Calculated properties

crystal, symmetry, system, method, result, lab value
Ta3Nb2CrC6, P3m1, -4.5% uniaxial strain along [1-100], PBEsol, lattice parameter along the a axis 3.030 Å; c-axis lattice parameter 15.22 Å; D_calc 11.40 g/cm3; average nearest-neighbor distance ⟨dNN⟩ 2.143 Å; smallest first-neighbour distance of carbon 2.052 Å; largest C–ligand distance in the first coordination shell 2.231 Å, -
tetragonal Ni2Co3Si5, P4/mmm, -, r²SCAN, lattice parameter along the a axis 2.733 Å; c-axis lattice parameter 14.29 Å; D_calc 6.763 g/cm3; average nearest-neighbor distance ⟨dNN⟩ 2.397 Å, -
Ga4Al3P2As5, Imm2, at 3 GPa, HSE06, lattice parameter along the a axis 3.924 Å; lattice parameter b 3.924 Å; c-axis lattice parameter 38.82 Å; D_calc 4.426 g/cm3; average nearest-neighbor distance ⟨dNN⟩ 2.394 Å; smallest first-neighbour distance of phosphorus 2.361 Å, -
monoclinic SnAgFrCl2F4, C2, "biaxial ε∥ = +1.6%, (001) plane", HSE06, lattice parameter along the a axis 6.768 Å; lattice parameter b 10.92 Å; c-axis lattice parameter 6.690 Å; D_calc 4.066 g/cm3; average nearest-neighbor distance ⟨dNN⟩ 2.276 Å; smallest first-neighbour distance of chlorine 2.447 Å, -
trigonal MnN2Se2, P-3m1, "biaxial ε∥ = +3%, (0001) plane", r2SCAN+rVV10, lattice parameter along the a axis 3.637 Å; c-axis lattice parameter 9.728 Å; D_calc 3.589 g/cm3; average nearest-neighbor distance ⟨dNN⟩ 1.944 Å; smallest first-neighbour distance of nitrogen 1.108 Å; largest N–ligand distance in the first coordination shell 1.108 Å, -
monoclinic SnGe7Se4Te4, Pm, -, r2SCAN+rVV10, lattice parameter along the a axis 9.180 Å; lattice parameter b 4.017 Å; c-axis lattice parameter 12.39 Å; D_calc 5.685 g/cm3; average nearest-neighbor distance ⟨dNN⟩ 2.647 Å; conventional unit-cell parameter β 111.7 °, -
TiMo2TaSi4, Pmm2, +2.4% biaxial strain in the (100) plane, r²SCAN, lattice parameter along the a axis 3.047 Å; lattice parameter b 8.149 Å; c-axis lattice parameter 4.900 Å; D_calc 7.277 g/cm3; average nearest-neighbor distance ⟨dNN⟩ 2.616 Å; smallest first-neighbour distance of silicon 2.580 Å, -
thortveitite-type In2Si2O7, -, under uniaxial strain of -1% in the [001] direction, PBEsol, lattice parameter along the a axis 6.651 Å; lattice parameter b 8.696 Å; c-axis lattice parameter 4.684 Å; D_calc 4.997 g/cm3; average nearest-neighbor distance ⟨dNN⟩ 1.723 Å; smallest first-neighbour distance of silicon 1.619 Å, "In2Si2O7 (C2/m): a = 6.626, b = 8.604, c = 4.707 Å (single crystal, 300 K, single-crystal X-ray diffraction, on the paper's own axes); unstrained In2Si2O7 (C2/m): density 5112 kg/m³, or 5.112 g/cm³"
tetragonal Cu2BaO2, I4_1/amd, "biaxial ε∥ = +2%, (001) plane", r²SCAN, lattice parameter along the a axis 5.840 Å; D_calc 5.834 g/cm3; average nearest-neighbor distance ⟨dNN⟩ 1.987 Å; largest Ba–ligand distance in the first coordination shell 2.923 Å; strain perpendicular to the (001) plane -1.636 %, "unstrained Cu2BaO2 (I41/amd): a = 5.722, c = 10.064 Å (diffraction)"
monoclinic Sn3Pd2Ca2Ge, Cm, -, r²SCAN, lattice parameter along the a axis 11.07 Å; lattice parameter b 4.422 Å; c-axis lattice parameter 7.279 Å; D_calc 6.727 g/cm3; average nearest-neighbor distance ⟨dNN⟩ 2.802 Å; conventional unit-cell parameter β 91.65 °, -
MgZn5Se2Te4, P3m1, -1.2% biaxial strain in the (0001) plane, HSE06, lattice parameter along the a axis 4.214 Å; c-axis lattice parameter 21.26 Å; D_calc 5.180 g/cm3; average nearest-neighbor distance ⟨dNN⟩ 2.572 Å; smallest first-neighbour distance of selenium 2.468 Å; largest Se–ligand distance in the first coordination shell 2.543 Å, -
tetragonal Ni3CuBa2P8, P-4m2, under uniaxial strain of -3.6% in the [110] direction, r²SCAN, lattice parameter along the a axis 6.465 Å; c-axis lattice parameter 5.891 Å; D_calc 5.145 g/cm3; average nearest-neighbor distance ⟨dNN⟩ 2.359 Å; smallest first-neighbour distance of copper 2.281 Å; largest Cu–ligand distance in the first coordination shell 2.281 Å, -
C5H4N2O3S2, P-1, at 2 GPa, HSE06+D3, lattice parameter along the a axis 5.666 Å; lattice parameter b 7.218 Å; c-axis lattice parameter 8.686 Å; D_calc 2.099 g/cm3; average nearest-neighbor distance ⟨dNN⟩ 1.230 Å; smallest first-neighbour distance of nitrogen 1.011 Å, "C5H4N2O3S2 (P-1): a = 5.833, b = 7.459, c = 9.197 Å (293 K, X-ray diffraction, on the paper's own axes)"
trigonal ZnCuO2, P3m1, under uniaxial strain of -1% in the [1-100] direction, r²SCAN, lattice parameter along the a axis 3.173 Å; c-axis lattice parameter 5.270 Å; D_calc 5.771 g/cm3; average nearest-neighbor distance ⟨dNN⟩ 1.940 Å; smallest first-neighbour distance of zinc 1.945 Å; largest Zn–ligand distance in the first coordination shell 2.001 Å, -
Heusler Fe2MnSi, -, -, PBEsol, lattice parameter along the a axis 5.543 Å; D_calc 7.594 g/cm3; average nearest-neighbor distance ⟨dNN⟩ 2.400 Å; smallest first-neighbour distance of manganese 2.400 Å; largest Mn–ligand distance in the first coordination shell 2.400 Å, "a = 5.663 Å (L21, 298 K)"
monoclinic SnCuYS3, P2_1/m, "biaxial ε∥ = -1.5%, (001) plane", HSE06, lattice parameter along the a axis 3.962 Å; lattice parameter b 10.10 Å; c-axis lattice parameter 6.767 Å; D_calc 4.687 g/cm3; average nearest-neighbor distance ⟨dNN⟩ 2.463 Å; smallest first-neighbour distance of tin 2.682 Å, -
MgSn3PbSe5, Cm, -, HSE06, lattice parameter along the a axis 13.98 Å; lattice parameter b 4.204 Å; c-axis lattice parameter 10.42 Å; D_calc 6.129 g/cm3; average nearest-neighbor distance ⟨dNN⟩ 2.835 Å; conventional unit-cell parameter β 119.6 °, -
Mg3TeSe2, Immm, +2% biaxial strain in the (010) plane, HSE06, lattice parameter along the a axis 4.044 Å; lattice parameter b 5.572 Å; c-axis lattice parameter 12.17 Å; D_calc 4.342 g/cm3; average nearest-neighbor distance ⟨dNN⟩ 2.753 Å; smallest first-neighbour distance of selenium 2.736 Å, -
monoclinic Sn4Au2La3, C2/m, -, r²SCAN, lattice parameter along the a axis 12.10 Å; lattice parameter b 4.704 Å; c-axis lattice parameter 9.146 Å; D_calc 8.412 g/cm3; average nearest-neighbor distance ⟨dNN⟩ 2.863 Å; conventional unit-cell parameter β 103.0 °, -
Ga7NP3As3, R3m, at 4.5 GPa, r²SCAN, lattice parameter along the a axis 3.779 Å; c-axis lattice parameter 64.82 Å; D_calc 5.093 g/cm3; average nearest-neighbor distance ⟨dNN⟩ 2.266 Å; smallest first-neighbour distance of phosphorus 2.313 Å; largest P–ligand distance in the first coordination shell 2.321 Å, -
orthorhombic MgCd3S2Te2, Pmm2, "biaxial ε∥ = +1.6%, (100) plane", r²SCAN, lattice parameter along the a axis 4.472 Å; lattice parameter b 4.350 Å; c-axis lattice parameter 12.29 Å; D_calc 4.729 g/cm3; average nearest-neighbor distance ⟨dNN⟩ 2.656 Å; smallest first-neighbour distance of magnesium 2.525 Å, -
AuCu2Sn3, P63/mmc, -, r²SCAN, lattice parameter along the a axis 4.211 Å; c-axis lattice parameter 15.64 Å; D_calc 9.407 g/cm3; average nearest-neighbor distance ⟨dNN⟩ 2.628 Å, -
KNaTa2O6, Amm2, -, PBEsol, lattice parameter along the a axis 7.937 Å; lattice parameter b 5.614 Å; c-axis lattice parameter 5.614 Å; D_calc 6.903 g/cm3; average nearest-neighbor distance ⟨dNN⟩ 2.140 Å, -
trigonal Pt3Ti2S4Se6, P3m1, at 4 GPa, r2SCAN+D3(BJ), lattice parameter along the a axis 3.580 Å; c-axis lattice parameter 25.69 Å; D_calc 7.471 g/cm3; average nearest-neighbor distance ⟨dNN⟩ 2.457 Å; smallest first-neighbour distance of selenium 2.466 Å; largest Se–ligand distance in the first coordination shell 2.572 Å, -
V2GaC, P63/mmc, -, r²SCAN, lattice parameter along the a axis 2.917 Å; c-axis lattice parameter 12.79 Å; D_calc 6.471 g/cm3; average nearest-neighbor distance ⟨dNN⟩ 2.180 Å; smallest first-neighbour distance of vanadium 2.010 Å; largest V–ligand distance in the first coordination shell 2.010 Å, "a = 2.937, c = 12.875 Å (295 K, powder XRD), density 6.39 g/cm³ (theoretical density from lattice parameters)"
orthorhombic Ir2SrB2, Fddd, -, r²SCAN, lattice parameter along the a axis 6.067 Å; lattice parameter b 9.436 Å; c-axis lattice parameter 10.74 Å; D_calc 10.66 g/cm3; average nearest-neighbor distance ⟨dNN⟩ 2.304 Å; smallest first-neighbour distance of boron 2.110 Å, a = 10.723 Å (on the paper's own axes)
double perovskite Ba2CdWO6, Fm-3m, -, PBEsol, lattice parameter along the a axis 8.334 Å; D_calc 7.653 g/cm3; average nearest-neighbor distance ⟨dNN⟩ 2.160 Å; smallest first-neighbour distance of tungsten 1.922 Å; largest W–ligand distance in the first coordination shell 1.922 Å, -
monoclinic Sn2CuSb3, Cm, "biaxial ε∥ = -0.5%, (001) plane", r²SCAN, lattice parameter along the a axis 7.697 Å; lattice parameter b 13.35 Å; c-axis lattice parameter 7.763 Å; D_calc 5.878 g/cm3; average nearest-neighbor distance ⟨dNN⟩ 2.664 Å; smallest first-neighbour distance of copper 2.522 Å, -
rhombohedral Ga2NiCo4Ru, R-3m, -, r²SCAN, lattice parameter along the a axis 4.064 Å; c-axis lattice parameter 19.88 Å; D_calc 9.372 g/cm3; average nearest-neighbor distance ⟨dNN⟩ 2.447 Å, -
triclinic MnCuO2, P-1, under uniaxial strain of -1% in the [100] direction, HSE06, lattice parameter along the a axis 2.850 Å; lattice parameter b 3.179 Å; c-axis lattice parameter 5.904 Å; D_calc 5.383 g/cm3; average nearest-neighbor distance ⟨dNN⟩ 1.861 Å; smallest first-neighbour distance of manganese 1.911 Å, "MnCuO2 (P-1): a = 2.88 Å (2 K, neutron powder diffraction, on the paper's own axes); unstrained MnCuO2 (crednerite, C2/m): density 5380 kg/m³"
tetragonal AgCuCo4Ti2, P4/mmm, at 10 GPa, PBEsol, "lattice parameter along the a axis 3.712 Å; c-axis lattice parameter 13.34 Å; D_calc 9.085 g/cm3; average nearest-neighbor distance ⟨dNN⟩ 2.483 Å; ⟨dNN⟩ (Ag site, 12-fold coordination) 2.570 Å", -
TiIrCuIn, F-43m, -1.6% biaxial strain in the (111) plane, r²SCAN, lattice parameter along the a axis 6.264 Å; D_calc 11.32 g/cm3; average nearest-neighbor distance ⟨dNN⟩ 2.679 Å; smallest first-neighbour distance of copper 2.683 Å; largest Cu–ligand distance in the first coordination shell 2.798 Å; strain perpendicular to the (111) plane 1.978 %, -